With r2SCAN, we obtain for ordered Zr₀.₇₅Hf₀.₂₅O₂ [R3̄m] (remark: doubtful: it includes the strain energy of another functional's geometry) an energy of formation of -3.77 eV/atom.

Calculations on LaLuF6 [P2/m] with PET-MAD-S 1.6 (machine-learned potential) yield an energy of formation of -4.36 eV/atom.

With rSCAN, we obtain for Ga₂Ir [P4/mmm] (remark: doubtful: it includes the strain energy of another functional's geometry) an energy of formation of -0.35 eV/atom.

Calculations on AsIn₆ [R3̄m] with PBE yield an energy of formation of 0.13 eV/atom.

With PET-OMat-S (machine-learned potential), we obtain for FeGa₄La₂Ni [Amm2] an energy of formation of -0.51 eV/atom.

Calculations on ordered ReS₀.₅Se₁.₅ [Cm] with PBE (remark: doubtful: it includes the strain energy of another functional's geometry) yield an energy of formation of -0.33 eV/atom.

Calculations on H₂Na₂Pd [I4/mmm] with LDA (remark: doubtful: it includes the strain energy of another functional's geometry) yield an energy of formation of -0.32 eV/atom.

With PBE, we obtain for In3GaAlAs5 [Cm] an energy of formation of -0.30 eV/atom.

Calculations on NW [F4̄3m] with PBEsol yield an energy of formation of 0.07 eV/atom. Measurements on NW (phase not stated) find a formation enthalpy of -24 kJ/mol, or -0.124 eV/atom.

With r2SCAN+D3(BJ), we obtain for B₅N₆Sc [P3m1] an energy of formation of -0.84 eV/atom.

Calculations on HfKLaO₄ [P4/nmm] with revPBE yield an energy of formation of -3.02 eV/atom.

Calculations on KSb₂ [Fd3̄m] with LAK (remark: doubtful) yield an energy of formation of -0.22 eV/atom.

Calculations on Nb2GeSn [P-6m2] with PBE yield an energy of formation of -0.11 eV/atom.

Calculations on CCu₃Te [Pmmm] with LDA yield an energy of formation of 0.55 eV/atom.

Calculations on Co₉Mg₅P₇ [P6̄] with LDA (remark: doubtful: it includes the strain energy of another functional's geometry) yield an energy of formation of -0.70 eV/atom.

With PBEsol, we obtain for ordered Hg₀.₅Cd₀.₅Se [P6₃mc] an energy of formation of -0.37 eV/atom.

Calculations on ordered Sn₀.₂₅Ge₀.₆₂₅Si₀.₁₂₅ [P3m1] with r2SCAN yield an energy of formation of 0.10 eV/atom.

With r2SCAN, we obtain for ordered Hf₀.₅Ti₀.₅O₂ [Pc] (remark: doubtful: it includes the strain energy of another functional's geometry) an energy of formation of -3.61 eV/atom. When HfTiO4 (orthorhombic alpha-PbO2 type, disordered, Pbcn) is measured, the formation enthalpy is -2034 kJ/mol (powder, 298 K, oxide-melt solution calorimetry with tabulated oxide enthalpies).

With PBEsol, we obtain for NbZr3Si4 [Pmmm] an energy of formation of -0.56 eV/atom.

Calculations on CNZr₃ [R3m] with SCAN (remark: doubtful: it includes the strain energy of another functional's geometry) yield an energy of formation of -1.27 eV/atom.

Calculations on B2 CuZr with LDA yield an energy of formation of -0.13 eV/atom.

With revTPSS, we obtain for 6H-CSi (P63mc starting geometry (form 2)) an energy of formation of -0.37 eV/atom. Measurements on it find a formation enthalpy of -65.2 kJ/mol, or -0.338 eV/atom (6H, 298 K).

Calculations on Si₆TaW₂ [Fmmm] with LAK (remark: doubtful: it includes the strain energy of another functional's geometry) yield an energy of formation of -0.23 eV/atom.

With LDA, we obtain for Sc2GaAl2N5 [R-3m] an energy of formation of -1.64 eV/atom.